formula	symmetry	theory	result	observed
almandine garnet Fe3Al2Si3O12	-	DFT (r2SCAN)	lattice constant a 11.515 Å	a = 11.526 Å (almandine)
ferroelectric LiTaO3	-	PBE+D3	lattice constant a 5.139 Å; lattice constant c 13.830 Å	a = 5.154, c = 13.776 Å (ferroelectric rhombohedral R3c, 300 K, hexagonal setting, neutron powder diffraction)
cubic Sc2O3	-	revPBE+D3	lattice constant a 9.825 Å	a = 9.845 Å (cubic)
hexagonal La2O2S	P-3m1	rev-vdW-DF2	lattice constant a 4.043 Å; lattice constant c 6.926 Å	a = 4.045 Å (hexagonal)
γ-CuI	-	OFR2	lattice constant a 5.947 Å	a = 6.043 Å (sphalerite, 298 K)
body-centered cubic Rb	-	HSE06+D3	lattice constant a 5.540 Å	a = 5.585 Å
Er	No. 194	RPBE	lattice constant a 3.632 Å; lattice constant c 5.644 Å	a = 3.56, c = 5.596 Å (hcp, 293 K, X-ray diffraction)
B2 LuIr	-	AM05	lattice constant a 3.312 Å	a = 3.33 Å (CsCl type)